{"compound": "CdZn2Se3 (cadmium zinc selenide)", "space_group": "No. 157", "system": "(10-10) surface, 6.1 Å thick", "method": "GGA-PBEsol", "computed E_gap [eV]": 1.95}
{"compound": "intermetallic Y3CuAg2", "space_group": "No. 123", "method": "HSEsol", "computed E_gap [eV]": 0.00}
{"compound": "Cs2NaTiBr6", "system": "(110) film, about 8 Å thick, with Cl for the outermost Br", "method": "HSE06 hybrid DFT", "computed E_gap [eV]": 2.88}
{"compound": "Mg4Ag3Ge (magnesium silver germanide)", "space_group": "No. 166", "system": "(11-20) surface, 9.3 Å thick", "method": "HSE06 hybrid DFT", "computed E_gap [eV]": 0.00}
{"compound": "Ti3Sb (titanium antimonide)", "space_group": "No. 140", "observed": "Ti3Sb (Pm-3n): band gap = 0 eV (a metal, no gap)", "method": "HSE03", "computed E_gap [eV]": 0.00}
{"compound": "intermetallic CaY3", "system": "thin film exposing the (0001) face, ~11 Å thick ({0001} of the parent hexagonal lattice), outermost Ca replaced by Mg", "method": "r2SCAN meta-GGA", "computed E_gap [eV]": 0.00}
{"compound": "Fr2WOCl5(100) slab", "space_group": "No. 107", "system": "3.6 Å thick", "method": "HISS", "computed E_gap [eV]": 0.00}
{"compound": "intermetallic Ti2Rh3Cu", "system": "thin film exposing the (10-10) face, thickness ≈ 7 Å, indexed as {211} in the underlying cubic cell, Mn substituted for the outermost Cu", "method": "HSEsol", "computed E_gap [eV]": 0.00}